Crystal, Space group, System, Theory, Remark, Result, measured
tin oxide (SnO), -, "free-standing 2D crystal, under an in-plane biaxial strain of +0.5%", PET-OMAD-S (machine-learned potential), doubtful: it relaxed to a cell whose proportions differ from the given one's by over 8%, lowest optical phonon at the zone centre (negative if imaginary) 95.05 cm⁻¹, -
GeBi4Te7, P-3m1, +2.4% uniaxial strain along [11-20], rev-vdW-DF2, -, volume 33.6 Å³/atom, -
WNbSe₂Te₂, "P3m1, #156", -, rev-vdW-DF2, -, formation energy -0.45 eV/atom, -
rutile MgF₂, "P4₂/mnm, #136", -, GGA-PBE, -, hole mass (harmonic mean over directions) 3.076 m_e, -
Hf₂ZrS₂Se₄, "Cm, #8", pressurized to 4 GPa, r2SCAN+D3(BJ), -, volume 22.2 Å³/atom, -
zinc blende GaN, "F-43m, #216", "biaxially strained by +2.4% in the (110) plane, cell otherwise fixed", GGA-PBEsol, without LO-TO splitting, highest zone-center phonon 506 cm-1, unstrained GaN (F-43m): highest zone-centre phonon 552 cm⁻¹
vanadium rhenium sulfide (VReS₄), "P-6m2, #187", +3% (0001) biaxial strain, PBE+D3(BJ), -, volume 17.1 Å³/atom, -
niobium molybdenum nitride (NbMoN₂), "P-3m1, #164", under uniaxial strain of +3% in the [0001] direction, GGA-PBE, -, lattice constant a 2.877 Å; lattice constant c 5.940 Å; density 8.460 g/cm³; mean distance to the nearest neighbour 2.218 Å; shortest distance from Nb to its first shell of neighbours 2.248 Å; longest distance from Nb to its first shell of neighbours 2.248 Å, -
pyrite-type RuS₂, -, initially in the pyrite phase, r2SCAN+D3(BJ), -, lattice constant a 5.608 Å; density 6.223 g/cm³; mean distance to the nearest neighbour 2.235 Å; shortest distance from Ru to another atom 2.350 Å, "a = 5.6 Å (pyrite, 298 K, X-ray diffraction), density 6.22 g/cm³ (laurite, from X-ray cell)"
iron antimonide (FeSb), "Cmcm, #63", +0.5% (001) biaxial strain, PET-OMat-S (machine-learned potential), -, "energy relative to the unstrained cell 0.406 meV/atom; mean in-plane stress, positive in tension 0.730 GPa", -
copper aluminum boride (CuAl₂B₆), "C2/m, #12", -1.2% (001) biaxial strain, PET-OMat-S (machine-learned potential), -, volume 8.4 Å³/atom, -
Sr₂MnO₃F, "P4/nmm, #129", -, PBE+U, -, largest spin moment on one atom 3.810 μB, -
hafnium tungsten oxide (HfWO₅), "Cm, #8", -, PET-OMAD-S (machine-learned potential), without LO-TO splitting, highest zone-center phonon 898 cm-1, -
Be5Fe2Al4, C2/m, -, GGA-PBE, -, volume 11.3 Å³/atom, -
titanium tin sulfide (TiSnS₄), "Imma, #74", -1.5% (001) biaxial strain, GGA-PBEsol, -, "energy relative to the unstrained cell 2.306 meV/atom; mean in-plane stress, positive in tension -1.190 GPa", -
Pd3Nb2Se8, Pbam, -, GGA-PBEsol, -, electron effective mass 0.48 m_e, -
lead cadmium sulfide (Pb₃CdS₄), "R-3m, #166", -, GGA-PBEsol, -, theoretical smallest direct gap 0.507 eV, -
zinc copper oxide (Zn₃Cu₅O₈), "P4mm, #99", -, r2SCAN+rVV10, doubtful: it includes the strain energy of another functional's geometry, formation energy -0.81 eV/atom, -
KLaTe2, R-3m, +1% uniaxial strain along [1-100], HSE06@PBE, -, theoretical smallest direct gap 2.898 eV, -
Mg₃NiSi₄O₁₂, "C2, #5", -, r²SCAN, -, largest spin moment on one atom 1.720 μB, -
InGaPSb, "P3m1, #156", -, LDA, -, volume 26.3 Å³/atom, -
ordered W₀.₅Mo₀.₅O₂, -, free-standing 2D crystal, LDA, -, ionization potential 7.03 eV, -
RbKH₄N₂, "Pm, #6", -, LDA, -, volume 12.7 Å³/atom, -
Ga₆PAs₅, "Cm, #8", -2.25% (001) biaxial strain, GGA-PBE, -, "hole mass (harmonic mean over directions) 0.090 m_e; energy relative to the unstrained cell 12.11 meV/atom; mean in-plane stress, positive in tension -3.735 GPa", -